Computed values

Al₃GaSbAs₃ [No. 160] by PBEsol => harmonic mean of the directional hole effective masses 0.158 m_e, modulus of rigidity (Hill average) 36.78 GPa, Young's modulus (Voigt–Reuss–Hill average) 93.05 GPa, maximum zone-centre vibrational frequency of the computational cell 368.2 cm^-1, E_mix (ref. Al₄SbAs₃ and Ga₄SbAs₃, both P4̄3m) 2.932 meV/atom, ν (Hill average) 0.265
SnGeSi2O8 [Cmm2], neutral Ge-on-Si antisite (site 1 of 2), 24-atom cell by PBEsol => average nearest-neighbor outward relaxation at the defect site 0.069 Å, displacement d_max of the most displaced host atom 0.086 Å
GeSi3O8 [Cmmm], Ag substituting for Si (site 1 of 2), 1 in 6 by PBEsol => lattice parameter along the a axis 6.113 Å, lattice constant b 6.092 Å, c-axis length 5.605 Å, average distance from the dopant site to its 6 nearest neighbors 1.999 Å, ΔV_atom/V_atom 5.580 %
YScInN3 [C2/m], (100) surface, 9.8 Å film by PBEsol => surface energy per unit area 2.3 J m⁻²
HfPt₂S₆ [No. 12], nanosheet, layer count 1 by PBE+D3(BJ) => mean nearest-neighbour (NN) spacing 2.416 Å, thickness between the outermost atoms 2.992 Å, lattice parameter along the a axis 3.569 Å, lattice constant b 17.78 Å
PtCoO₂ delafossite, (112̄0) facet, d_slab = 8.4 Å by LDA (remark: doubtful: it includes the strain energy of another functional's geometry) => surface energy per unit area 2.3 J m⁻²
AsSbSTe2 [C2/m], (010) surface, 8.1 Å film by PBE => valence band maximum below the vacuum level 4.9 eV
LaPt₅ [No. 191], Ba_La, Ba doping level: 25% by r²SCAN => lattice parameter along the a axis 5.460 Å, c-axis length 4.386 Å, average distance from the dopant site to its 18 nearest neighbors 3.411 Å, ΔV_atom/V_atom 0.932 %
rock-salt CsCl [Fm-3m], Se substituting for Cl, 1 in 16 by WC => theoretical largest E_g near the Fermi energy 3.781 eV, theoretical ε(lowest unoccupied) − ε(highest occupied) 0.000 eV [lab value: undoped CsCl (Pm-3m): band gap = 8.2 eV]
ZrTi₂VSi₄ [No. 47] by PBE => N(E) within ~0.4 eV of E_F 0.633 states/eV per atom
cubic diamond (C), (110) facet, slab thickness 13.8 Å, H-passivated by HSE06@PBE => valence band maximum below the vacuum level 3.5 eV
In₂AlPSb₂ [No. 156], neutral In_Al, 24-atom supercell by PBEsol => N(E) within ~0.4 eV of E_F 0.085 states/eV per atom
Cu₂WP₂Cl₂, Ta_W in a sheet, 1-in-4 replacement by PBE (remark: doubtful) => EA 4.3 eV
Al₃P₂As [No. 156] by PBEsol => ε(0) 11
InAlNSb [No. 156], (112̄0) facet, d_slab = 5.8 Å by PBEsol => mean nearest-neighbour (NN) spacing 2.103 Å, extent of the slab's atomic coordinates along the surface normal 4.963 Å, shortest interatomic distance d_min 1.799 Å
CuAl5 [P-3m1], neutral Al vacancy (site 2 of 5), 48-atom cell by PBEsol => N(E) within ~0.4 eV of E_F 0.377 states/eV per atom
Zr₃RuW₂Si₃ [No. 38], (010) facet, d_slab = 6.1 Å by PBE => N(E) within ~0.2 eV of E_F 0.876 states/eV per atom
Si₃SnC₂ [No. 150] by PBEsol (remark: doubtful) => average high-frequency dielectric constant 15.57, directionally averaged long-wavelength refractive index 3.946
HfGeN2O [Cc] by SevenNet-l3i5 (machine-learned potential) => E_f -1.3 eV/atom
cubic PdSe₂, (001) facet, d_slab = 9.3 Å by PBE (remark: doubtful) => N(E) within ~0.2 eV of E_F 0.461 states/eV per atom
HfGeTe₄ [No. 36] by PBE0@PBE => theoretical E_g 1.5 eV [lab value: optical gap = 0.6 eV (assuming an indirect gap, at room temperature, from a Tauc plot of absorption)]
cubic perovskite CaSnO₃ [No. 221], Sr_Ca, 1-in-8 replacement by HSE06@PBE => theoretical largest E_g near the Fermi energy 3.041 eV, theoretical ε(lowest unoccupied) − ε(highest occupied) 3.041 eV [lab value: undoped CaSnO3 (Pnma): band gap = 4.4 eV (powder, diffuse reflectance)]
WMo3S8 [Pmm2] by LDA (remark: doubtful) => conduction-band effective mass 0.74 m_e
TaWMo₂P₄ [No. 25] by TPSS => N(E) within ~0.4 eV of E_F 0.378 states/eV per atom
CaN₂ [No. 139] by LDA (remark: doubtful: it includes the strain energy of another functional's geometry) => E_f -0.9 eV/atom
GeSi₅ [No. 156], (112̄0) facet, slab thickness 3.9 Å, H-passivated by PBE0@PBE => EA 2.3 eV
Mg3P2 [Pn-3m] by PBEsol (remark: doubtful) => average high-frequency dielectric constant 8.206, directionally averaged long-wavelength refractive index 2.865
Zn₃In₂S₆ [No. 156], Al_Zn (site 3 of 3), 1-in-9 replacement by vdW-DF-cx (remark: doubtful: it includes the strain energy of another functional's geometry) => substitution energy E_sub 0.5 eV
NbWS₄ [No. 8], nanosheet, layer count 1 by RPBE (remark: doubtful: it includes the strain energy of another functional's geometry) => E_f -0.8 eV/atom
GaAlO3 [R3m], sheet, 1 layer by PBE0@PBE => theoretical E_g 4.0 eV [lab value: GaAlO3 (alloy, R-3c): band gap = 6.45 eV (film, XPS energy-loss onset)]
In₅AlAs₄P₂ [No. 25], Sn_In (site 2 of 3), 1-in-10 replacement by PBEsol (remark: doubtful) => substitution energy E_sub 0.7 eV
Hf₂SSe₃ [No. 156], As_S, 1-in-4 replacement by r2SCAN+D3(BJ) (remark: doubtful) => total spin moment per cell 0.224 Bohr magnetons, largest single-site spin moment (m_max) 0.037 Bohr magnetons